formula; space group; system; lab value; functional; result
arsenopyrite-type RhSb2; -; -; -; PBE; energy of formation -0.45 eV per atom
K6AsI3; P21/c; -; -; PBE; calculated least direct gap 0.46 eV
Li-Nd-Cu compound Li9Nd3Cu4; P4/mmm; -; -; r2SCAN; energy of formation -0.03 eV per atom
1T-GeI2; -; ISPIN = 1; -; r2SCAN+D4; density 4.99 g/cm³
potassium strontium niobium oxide KSrNb2O6; P4/mmm; -; -; r2SCAN; energy of formation -2.98 eV per atom
Ti6Ru5As6; Amm2; -; -; r2SCAN+rVV10; net moment 0.00 μB per atom
barium rhodium tin germanide BaRh5SnGe2; Cmcm; -; -; r2SCAN; energy of formation -0.54 eV per atom
silver chromium fluoride Ag2CrF6; C2/m; -; -; r2SCAN+U; volume 13.7 Å³ per atom
Cs2GdInSe4; I-42m; -; -; r2SCAN+rVV10; volume 33.5 Å³ per atom
lanthanum iron phosphide LaFe2P2; I4/mmm; -; -; r2SCAN; "largest atomic moment 2.34 μB; magnetisation 0.00 T; size of the spin polarisation at Fermi level 0.0 %; lead of parallel spins over the best other order -108 meV per magnetic atom"
potassium iron nitride KFeN; P4/nmm; -; -; r2SCAN+rVV10; net moment 0.00 μB per atom
Li5GeN3; Imm2; -; -; r2SCAN+rVV10; net moment 0.00 μB per atom
Ti-Mn-Al compound Ti3Mn8Al5; I4/mmm; -; -; r2SCAN; "density 5.24 g/cm³; cohesive energy 3.94 eV/atom; states at Fermi level 0.502 per eV per atom"
As2Cl3F3; P1; -; -; r2SCAN+rVV10; volume 23.3 Å³ per atom
Rh4La13Sb9Te4; R3; -; -; PBEsol; energy of formation -1.23 eV per atom
TaSiB; Cmcm; -; -; r2SCAN; volume 11.6 Å³ per atom
KPd2Br5; C2/c; -; -; HSE06; calculated band gap 1.64 eV
HfS2O6; P21/c; -; -; r2SCAN; volume 14.6 Å³ per atom
cadmium palladium sulfide CdPd3S4; Pm-3n; -; -; r2SCAN; energy of formation -0.43 eV per atom
lead lutetium titanium oxide PbLu2TiO6; P21/m; -; -; r2SCAN; "density 7.97 g/cm³; energy above competing phases 67 meV/atom; cohesive energy 6.46 eV/atom"
strontium tin selenide Sr3SnSe4; R3m; gap: HSE06, wavelength: 589, thickness: 500; -; r2SCAN+rVV10 with independent particles and HSE06's gap, where absorption reaches 1 per μm; photon energy at which absorption reaches 1 per μm 1.36 eV
SrCoB2O6; R-3; element: Li; -; the filling of voids (a learned potential's choice of filling); Li atoms taken up per formula unit 1
potassium calcium bismuth fluoride KCaBiF6; P-6; -; -; HSE06; "calculated least direct gap 7.10 eV; density 5.28 g/cm³"
MnTeO3; Pnma; double counting: following, kelvin: 600; -; PBEsol+DMFT at 600 K, paramagnetic; "gap of the paramagnet by DMFT 4.0 eV; paramagnet's largest lasting local moment along one axis by DMFT 4.9 μB; largest instantaneous local moment along one axis by DMFT 4.87 μB"
ThOI; P4/nmm; -; -; r2SCAN+rVV10; net moment 0.29 μB per atom
sodium aluminum tin antimonide Na3Al2Sn2Sb; Cmcm; -; -; r2SCAN+rVV10; "density 3.87 g/cm³; cohesive energy 2.86 eV/atom; states at Fermi level 0.063 per eV per atom"
copper ruthenium oxide Cu3Ru4O12; Im-3; -; -; r2SCAN; "density 6.61 g/cm³; cohesive energy 4.75 eV/atom; states at Fermi level 0.251 per eV per atom"
sodium nickel oxide NaNiO2; Pmmn; -; NaNiO2 (monoclinic Jahn-Teller distorted layered structure, C2/m): ordered moment = 1 μB (powder, for Ni, neutron diffraction); r2SCAN; "largest atomic moment 0.76 μB; magnetisation 0.00 T; lead of parallel spins over the best other order -89 meV per magnetic atom"
Sr3CaTiO6; I4mm; -; -; r2SCAN; net moment 0.00 μB per atom
rubidium chromium fluoride Rb2CrF6; Fm-3m; -; -; PBE; "density 3.35 g/cm³; cohesive energy 4.16 eV/atom"
arsenolite (As4O6); Fd-3m; -; -; r2SCAN+D4; lattice energy 128.7 kJ/mol
lutetium carbide Lu4C3; Pm-3m; -; -; r2SCAN; "shear modulus 86.9 GPa; Young's modulus 212 GPa"